Task: estimate the CHGNet 0.3.0 (machine-learned potential) result for 2H-carborundum (+0.75% (0001) biaxial strain) (remark: without LO-TO splitting).
Answer: maximum zone-center phonon frequency (no LO-TO splitting) 697 1/cm
Experiment gives unstrained SiC (3C (zinc blende), F-43m) a highest zone-centre phonon of 797.5 cm⁻¹ (292 K, FTIR reflectance).

Task: estimate the PET-OMat-S (machine-learned potential) result for ordered MoS1.5Te0.5 (#44) (remark: doubtful: it includes the strain energy of another functional's geometry).
Answer: E_form -0.70 eV atom⁻¹

Q: What does DFT (PBE) give for double perovskite strontium aluminum tantalate (#225)?
A: The computed E_g is 3.60 eV.

Task: estimate the DFT (PBE) result for In4N3As (#156).
Answer: E_form 0.18 eV atom⁻¹

Q: What does DFT (PBEsol) give for IrCoNiAl3 (#156)?
A: The a-axis length is 4.107 Å, the lattice parameter c is 5.039 Å, the volumetric mass density is 8.818 g/cm3 and the mean nearest-neighbor separation is 2.487 Å.

Task: estimate the r2SCAN+rVV10 result for ZnGeSe2 (#99) (same cell size and shape as SnGeSe2).
Answer: computed E_g 0.00 eV

Task: estimate the DFT (PBE) result for Re3C (#63) (pressurized to 6 GPa).
Answer: volume per atom 12.2 Å³/atom

Task: estimate the MACE-MPA-0 (machine-learned potential) result for Bi2RuFeO6 (#146) (-0.8% (0001) biaxial strain).
Answer: volume per atom 12.9 Å³/atom

Q: What does PET-MAD-S 1.6 (machine-learned potential) give for BaSnNCl (#160)?
A: The volume per atom is 25.4 Å³/atom.

Q: What does DFT-LDA give for TiYAl2O6 (P-3m1)?
A: The net magnetic moment μ is 0.10 μB/atom.

Q: What does DFT (PBE) give for Ga4Al2P3As3 (#8)?
A: The orientationally averaged effective hole mass (harmonic average) is 0.221 m_e.

Q: What does DFT-LDA give for MoSSe (P-6m2) (-0.75% biaxial strain in the (0001) plane)?
A: The E_strain is 1.788 meV per atom and the direction-averaged in-plane stress σ_ip (positive for tension) is -2.034 GPa.

Task: estimate the MACE-MPA-0 (machine-learned potential) result for ordered Zr0.25Hf0.75Si (#36).
Answer: polycrystalline shear modulus in the Voigt-Reuss-Hill approximation 104.1 GPa, E_Hill 255.9 GPa, Hill-averaged Poisson ratio 0.229, longitudinal sound velocity v_l (polycrystalline) 5.755 km s⁻¹, transverse sound velocity v_t of the polycrystalline aggregate 3.412 km s⁻¹ and Debye temperature from elastic wave velocities 436.2 K

Task: estimate the DFT (PBE) result for Li2NiZrO4 (#12).
Answer: volume per atom 10.1 Å³/atom

Q: What does GW (G0W0 from PBE) give for YGaAl2N4 (P3m1) (on the lattice of ScGaAl2N4)?
A: The computed minimum direct band gap is 3.561 eV.

Q: What does DFT (PBEsol) give for Sr3NbTi2O9 (#123)?
A: The volume per atom is 12.2 Å³/atom.

Q: What does MACE-MPA-0 (machine-learned potential) give for YCrO3 (Pnma) (remark: not the ground state)?
A: The volume per atom is 11.5 Å³/atom.

Task: estimate the SevenNet-l3i5 (machine-learned potential) result for Nb2CN (R-3m) (-0.75% biaxial strain in the (0001) plane).
Answer: volume per atom 11.2 Å³/atom

Task: estimate the DFT (PBE) result for ordered SrHf0.5Ti0.5O3 (#225) (+0.8% (111) biaxial strain).
Answer: a-axis length 8.104 Å, volumetric mass density 6.211 g/cm3, mean nearest-neighbor separation 2.160 Å, d_min(O–first shell) 1.978 Å, distance from oxygen to the furthest atom in its first coordination sphere 2.074 Å and out-of-plane strain normal to (111) -0.573 %

Task: estimate the PBE+D3(BJ) result for W4S7Te (Cm).
Answer: electron effective mass 0.54 m_e

Task: estimate the PBE+U result for HfZnO3 (#155).
Answer: orientationally averaged effective hole mass (harmonic average) 2.012 m_e

Q: What does GFN1-xTB (tight binding) give for Ga3AlO6 (Cm) (+1.2% uniaxial strain along [100])?
A: The E_strain is 0.552 meV per atom and the uniaxial normal stress (compression negative) is 1.319 GPa.

Q: What does DFT (PBEsol) give for gallium monophosphide (GaP) (#205)?
A: The minimum optical phonon frequency ω_min at the Γ point (imaginary modes negative) is 84.58 1/cm.

Task: estimate the PBE+U result for Mn3NiAs2O9 (#5).
Answer: E_form -1.83 eV atom⁻¹